Simulation summary

AlPS2Se2 in C2 by DFT (LDA) => formation energy per atom -0.5 eV atom⁻¹
MgAu2Sn in Fm-3m by PET-OMat-S (machine-learned potential) (remark: without LO-TO splitting) => highest optical phonon frequency at Γ 172 cm^-1
tetragonal Al2Ta in P4/mmm by PET-OMat-S (machine-learned potential) => average volume per atom 22 Å^3/atom
orthorhombic CoFe3Ca2Si4 in C222 by PBEsol+SOC => magnetization M 0.3 Bohr magnetons per atom
V2Ru in P-3m1, on the lattice of Ta2Ru by DFT (r2SCAN) => ρ(300 K) 43 μΩ·cm
tetragonal SiO2 in I-42d, +2% uniaxial strain along [110] by r2SCAN+D3(BJ) (remark: without LO-TO splitting) => highest optical phonon frequency at Γ 1128 cm^-1 [experiment: unstrained SiO2 (P42/mnm): highest zone-centre phonon = 966.2 cm⁻¹ (Raman)]
tetragonal GeSe2 in P4_12_12 by PET-MAD-S 1.6 (machine-learned potential) (remark: without LO-TO splitting) => highest optical phonon frequency at Γ 302 cm^-1
monoclinic ordered Al0.5Ga0.5S in Cm by SG4 => calculated energy band gap 1.7 eV
trigonal LaCdRbF6 in P312 by r2SCANh => calculated lowest direct bandgap 6.793 eV
rhombohedral ordered Sr0.5Ca0.5Br in R-3m, -1.5% uniaxial strain along [1-100] by DFT (PBEsol) (remark: without LO-TO splitting) => highest optical phonon frequency at Γ 163 cm^-1
zinc-blende BeSe in F-43m, -0.5% biaxial strain in the (001) plane by DFT (r2SCAN) => average high-frequency dielectric constant 5.578, long-wavelength index of refraction (isotropic average) 2.362, optical birefringence (extraordinary minus ordinary) 0.007 [experiment: unstrained BeSe (F-43m): electronic permittivity = 6.1]
TiVS2Se2 in P-3m1 by r2SCAN+D3(BJ) => lowest optical phonon frequency at Γ (imaginary shown as negative) 36.11 cm^-1
orthorhombic PtCs2I2Br2 in Pmm2 by DFT (r2SCAN) => average electron effective mass 0.80 m_e
rhombohedral InYSe3 in R3c by DFT (PBEsol) => C33 74.91 GPa, C44 13.59 GPa, Poisson's ratio from the Hill-averaged bulk and shear moduli 0.386, longitudinal wave speed cL in a polycrystal 3.884 km s⁻¹, S-wave velocity of the polycrystalline material 1.673 km s⁻¹, Debye temperature ΘD from the average sound velocity 187.9 K
orthorhombic Al4CO4 in Cmc2_1, +1% uniaxial strain along [010] by hybrid DFT (HSE06) => calculated energy band gap 5.2 eV
Cu2ZnSiS4 in Pmn21, +1.5% biaxial strain in the (001) plane by DFT (r2SCAN) => total (electronic + ionic) dielectric constant 9